Calculated properties

compound  symmetry  functional  remark  result  experiment
Ta (elemental tantalum)  No. 229  rVV10  -  a-axis length 3.339 Å  a = 3.29 Å (bcc, 298 K)
CsCl-type RuGa  -  rev-vdW-DF2  -  a-axis length 3.014 Å  a = 3.01 Å (CsCl type)
Tl$_{2}$CeP$_{2}$S$_{7}$  No. 14  rVV10  -  a-axis length 9.122 Å; unit-cell parameter b 6.779 Å; lattice parameter c 20.841 Å; lattice angle β 107.37 °  -
YbAl$_{2}$ (ytterbium dialuminide)  No. 227  hybrid DFT (HSE06)  -  a-axis length 7.974 Å  a = 7.884 Å (powder XRD)
manganese niobium oxide Mn$_{4}$Nb$_{2}$O$_{9}$  No. 165  r2SCANh  -  a-axis length 5.294 Å; lattice parameter c 14.266 Å  a = 5.326, c = 14.307 Å (synchrotron powder X-ray diffraction)
orthorhombic strontium metaplumbate  No. 62  BEEF-vdW  -  a-axis length 6.136 Å; unit-cell parameter b 8.518 Å; lattice parameter c 5.984 Å  a = 5.955 Å (298 K, powder XRD, on the paper's own axes)
CdSb (cadmium monoantimonide)  No. 61  DFT-PBEsol  -  a-axis length 6.439 Å; unit-cell parameter b 8.256 Å; lattice parameter c 8.544 Å  a = 6.47 Å (300 K, on the paper's own axes)
AgIO$_{3}$ (silver(I) iodate)  No. 29  BEEF-vdW  it relaxed far from the starting structure  a-axis length 15.577 Å; unit-cell parameter b 7.440 Å; lattice parameter c 6.050 Å  a = 15.17, b = 7.265, c = 5.786 Å (diffraction, on the paper's own axes)
Pr-Pt compound PrPt  No. 62  B3LYP  -  a-axis length 7.494 Å; unit-cell parameter b 4.752 Å; lattice parameter c 5.800 Å  -
Cr$_{2}$(SO$_{4}$)$_{3}$ (chromic sulphate)  No. 148  PBE+D3  D3 may have made this false  a-axis length 8.239 Å; lattice parameter c 22.275 Å  a = 8.132, c = 21.943 Å (hexagonal)
cesium gadolinium cadmium selenide CsGdCdSe$_{3}$  No. 63  rev-vdW-DF2  -  a-axis length 4.291 Å; unit-cell parameter b 15.808 Å; lattice parameter c 11.146 Å  a = 4.278, b = 15.832, c = 11.155 Å (153 K, diffraction, on the paper's own axes)
TlAsSe2  P21/c  revPBE  it relaxed far from the starting structure  a-axis length 6.676 Å; unit-cell parameter b 32.795 Å; lattice parameter c 13.490 Å; lattice angle β 112.51 °  -
KAsSe2  Cc  AM05  -  a-axis length 7.834 Å; unit-cell parameter b 11.269 Å; lattice parameter c 12.666 Å; lattice angle β 106.57 °  -
Ni3Ti-type TiPd$_{3}$  -  r2SCAN+D3  -  a-axis length 5.474 Å; lattice parameter c 8.940 Å  a = 5.48, c = 8.96 Å (D0_24)
Re$_{2}$O$_{7}$ (perrhenic anhydride)  No. 19  vdW-DF2  -  a-axis length 5.622 Å; unit-cell parameter b 12.916 Å; lattice parameter c 15.470 Å  a = 5.448, b = 12.508, c = 15.196 Å (diffraction, on the paper's own axes)
α-scandium  -  vdW-DF3-opt2  -  a-axis length 3.284 Å; lattice parameter c 5.085 Å  a = 3.31 Å (hcp)